Ba3Ca4Si2Sn2Sr (Pm, #6), superlattice with a 1 + 1 repeat
functional: HSEsol
calculated energy gap: 0.65 eV

BiO3Y (P3m1, #156), superlattice with a 1 + 1 repeat
functional: GW (G0W0@HSE06)
calculated energy gap: 4.05 eV
experimental value: BiO3Y (defective fluorite-type cubic, Fm-3m): smallest direct gap 3.6 eV (film, spectroscopic ellipsometry and optical transmission)

AlGaMg2Pt2 (P-6m2, #187), superlattice with a 1 + 1 repeat
functional: revTPSS
calculated energy gap: 0.00 eV

CuPSiZr (P4/nmm, #129)
functional: MS0
calculated energy gap: 0.00 eV